Relaxed structures from a DFT study of Sn on Y's site in Y2O3 (Ia-3)

They can include metastable forms and reference structures, such as a clean host or a free molecule. Learned potentials proposed many of the starting structures, and made any amorphous part.

A periodic cell (O48SnY31, charge -2, atomic moments summing to 0.5 μB), relaxed in r2SCAN:
80
Lattice="0 0 -10.6087 0 10.6087 0 10.6087 0 0" pbc="T T T"
Sn 0.005 0.006 -10.605
Y 7.982 7.648 -10.598
Y 2.676 8.26 -10.572
O 3.808 1.377 -9.577
O 6.764 3.934 -9.572
O 1.5 6.621 -9.573
O 8.946 9.137 -9.319
O 1.033 3.81 -9.234
O 6.339 6.787 -9.229
O 4.313 9.122 -9.222
O 6.619 1.037 -9.108
O 9.312 1.661 -9.138
O 3.917 4.26 -9.119
O 9.218 6.294 -9.125
O 1.47 9.314 -8.949
Y 5.285 2.642 -8.314
Y 10.567 7.931 -8.263
Y 2.296 5.287 -7.969
Y 7.605 5.287 -7.969
Y 2.958 10.597 -7.988
Y 8.258 0.038 -7.933
Y 10.596 2.623 -7.652
Y 5.319 7.965 -7.61
O 1.376 1.034 -6.801
O 9.224 4.267 -6.791
O 3.931 6.34 -6.81
O 6.672 9.568 -6.768
O 4.258 1.491 -6.693
O 6.339 3.8 -6.679
O 1.039 6.765 -6.676
O 9.568 9.105 -6.623
O 1.49 3.918 -6.352
O 9.122 1.389 -6.297
O 6.805 6.675 -6.343
O 3.819 9.226 -6.343
Y 5.302 -0.001 -5.308
Y 10.607 -0.001 -5.307
Y 2.642 2.298 -5.324
Y 7.965 3.002 -5.29
Y 5.302 5.303 -5.308
Y 10.607 5.304 -5.308
Y 2.642 7.607 -5.322
Y 7.965 8.309 -5.29
O 6.786 1.382 -4.272
O 3.8 3.933 -4.271
O 9.117 6.69 -4.262
O 1.484 9.219 -4.316
O 1.038 1.502 -3.991
O 9.568 3.843 -3.937
O 4.268 6.807 -3.936
O 6.348 9.117 -3.921
O 3.934 1.04 -3.846
O 6.675 4.269 -3.805
O 1.382 6.339 -3.824
O 9.23 9.572 -3.81
Y 5.287 2.643 -3.005
Y 0.013 7.983 -2.962
Y 2.348 10.569 -2.68
Y 7.648 0.013 -2.627
Y 3.001 5.321 -2.645
Y 8.31 5.321 -2.645
Y 0.039 2.677 -2.351
Y 5.32 7.966 -2.301
O 9.138 1.292 -1.662
O 1.388 4.314 -1.489
O 6.689 6.348 -1.494
O 1.291 8.949 -1.474
O 3.987 9.57 -1.505
O 6.294 1.486 -1.392
O 4.266 3.819 -1.386
O 9.572 6.801 -1.379
O 1.663 1.472 -1.297
O 9.106 3.987 -1.04
O 3.842 6.674 -1.042
O 6.8 9.231 -1.038
Y 5.304 0 -0.003
Y 7.93 2.348 -0.042
Y 2.623 2.959 -0.013
Y 5.302 5.303 -0.003
Y 10.607 5.305 -0.003
